Crystal	Symmetry	Case	Theory	ΔE_f [eV per atom]	experimental value
TlAgS	Pnma	-	r²SCAN	-0.3	formation enthalpy = -72.91 kJ/mol (298 K, EMF)
SmNbO4	P21/c	-	r²SCAN	-3.4	-
Sr(PF6)F	P2_1/m	-	r²SCAN	-3.3	-
LaPdSi3	Cmmm	-	r2SCAN+rVV10	-0.7	-
KGa5Sn8O16	I-4	-	r²SCAN	-1.6	-
ThTcSi	P4/nmm	-	PBEsol	-0.6	-
LuZr2C2N	I4/mmm	-	r²SCAN	-1.3	-
Pd2ZrIn	Fm-3m	-	r²SCAN	-0.8	-
Zr2Si	I4/mcm	-	r2SCAN+rVV10	-0.8	formation enthalpy = -208.36 kJ/mol (298 K)
Li2Hf3ON4	Immm	-	r²SCAN	-2.0	-
NiSeO4	Cmcm	-	r2SCAN+rVV10	-0.9	-
byströmite (MgSb2O6)	-	-	r2SCAN+rVV10	-2.0	formation enthalpy = -1.996 eV per atom (at 298 K, from the Gibbs energy and entropy)
Li2CdGeO4	I-42m	-	r²SCAN	-1.9	-
NiSi2P3	Cm	NSP calculation	r²SCAN	-0.3	-
LiThCu4	F-43m	-	PBE	-0.1	-
SrHg6Te	Cmcm	-	r2SCAN+rVV10	-0.5	-
BaGe	Cmcm	-	r²SCAN	-0.7	-
K2CaSnCl6	Fm-3m	-	r2SCAN+rVV10	-2.0	-
Na2SrP4O12	P4/nbm	-	r²SCAN	-2.6	-
CaCd3	Pm-3m	-	PBEsol	-0.2	CaCd3 (phase not stated): formation enthalpy = -30 kcal/mol (298 K)
ThS	P6_3/mmc	-	PBEsol	-1.8	ThS (cubic, Fm-3m): formation enthalpy = -399.6 kJ/mol (298 K)
CaIrGa	Pnma	-	PBE	-0.6	-
LiGeCl3	R3c	-	r²SCAN	-1.3	-
BiCdO2(IO3)	Aem2	-	r2SCAN+D4	-0.8	-